AgLiCl2 (space group I41/amd) | HSEsol | calculated widest DOS gap near the Fermi level E_F: 2.933 eV | calculated highest occupied to lowest unoccupied eigenvalue gap: 2.933 eV
ZrS2 (space group P21/c) | PET-MAD-S 1.6+D3(BJ) (machine-learned potential) | volume per atom: 20.5 Å³/atom
HgPtPdTe3 (space group C2/m) | PBEsol | calculated band gap: 0.00 eV
TaGe2Sb (space group R3m), (11-20) surface, 3.7 Å film | PW91 | CBM depth below vacuum: 4.38 eV
ordered Ge0.375Si0.625 (space group R3m), Sb atom occupying a Si lattice site (Sb_{Si}) (site 2 of 5), 1 in 20 | SevenNet-l3i5 (machine-learned potential) | energy of substitution: 0.83 eV
(010) Ta2O5 surface (space group Cmmm), 13.1 Å film | HSE06@PBE | calculated direct gap E_g,dir: 3.784 eV [experimental value: bulk Ta2O5 (Amm2): band gap = 4.0 eV (powder, diffuse reflectance)]
SrPbTe2 (space group R-3m), (11-20) surface, 9.4 Å film | PBEsol (remark: doubtful: it includes the strain energy of another functional's geometry) | surface energy γ: 0.48 J/m²
AlSc2YN4 (space group R3m) | MACE-MPA-0 (machine-learned potential) | bulk elastic modulus: 190 GPa